How well do first-principles methods describe Pb2Nb2O3(SeO3)4 (C2/c)?

Volume. Calculations give 15.74 Å³/atom with DFT-r2SCAN, 15.52 Å³/atom with r²SCAN+D4, 14.77 Å³/atom with DFT (LDA), 16.01 Å³/atom with AM05, 15.96 Å³/atom with PBE0, 15.96 Å³/atom with DFT-HSE06, 15.72 Å³/atom with rev-vdW-DF2, 16.62 Å³/atom with B3LYP, 15.23 Å³/atom with HSE06+D3, 15.55 Å³/atom with DFT-PBEsol, 15.63 Å³/atom with SCAN, 15.74 Å³/atom with MS2, 15.79 Å³/atom with optB88-vdW and 16.56 Å³/atom with DFT-PBE. In the lab it is 15.45 Å³/atom (293 K, diffraction).